* ordered Sn₀.₂Si₀.₈ [Cm]: WC volume 22.8 A^3/atom
* Li7Sn2 [Cmmm], +0.5% uniaxial strain along [010]: DFT-PBEsol volume 17.3 A^3/atom; vs measured: unstrained Li7Sn2 (Cmmm): volume = 17.84 Å³/atom (diffraction)
* InGa3B4O12 [R32], -0.8% biaxial strain in the (0001) plane: DFT-PBE volume 9.7 A^3/atom
* ordered ZnCl₁.₅Br₀.₅ [P6̄m2]: PET-OMAD-S+D3(BJ) (machine-learned potential) volume 23.7 A^3/atom
* CsRbFe2F8 [P4/nmm]: PBE+U volume 16.7 A^3/atom
* PbLi₂Si [P6₃/mmc], external pressure of 1 GPa: DFT-PBEsol volume 21.1 A^3/atom
* BiNaO₂ [P4mm]: PBE+D3(BJ) volume 15.2 A^3/atom; vs measured: BiNaO2 (C2/c): volume = 15.60 Å³/atom (diffraction)
* CrDyNaO₄ [Cmme]: PBE+U volume 12.3 A^3/atom
* rock-salt InN [Fm-3m], at 10 GPa: optB88-vdW volume 12.6 A^3/atom; vs measured: InN (P63mc) at ambient pressure: volume = 15.39 Å³/atom (diffraction)
* inverse Heusler NiFe₂Si, external pressure of 15 GPa: DFT-PBE volume 10.6 A^3/atom
* anhydrous magnesium chloride [P4₂/mnm], (001) plane strained biaxially by -1%: PBE+D3 volume 22.3 A^3/atom; vs measured: unstrained MgCl2 (P-3m1): volume = 22.68 Å³/atom (diffraction)
* CuNaSe [P4/nmm], (110) plane strained biaxially by +0.8%: DFT-PBE volume 19.5 A^3/atom; vs measured: unstrained CuNaSe (P4/nmm): volume = 19.11 Å³/atom (diffraction)